Computed values

Compound; Space group; Method; Formation energy [eV/atom]; lab value
monoclinic SiS₂; P2₁/c; r2SCAN+rVV10; -0.75; SiS2 (Ibam): formation enthalpy -250 kJ/mol (298 K, thermochemical tables)
Na2CrTiSe4; P2/m; r2SCAN meta-GGA; -1.24; -
orthorhombic HfZr₃Ru₄; Pmmm; r2SCAN meta-GGA; -0.76; -
trigonal CsLiNpCl₆; P3̄1c; r2SCAN+U; -2.17; -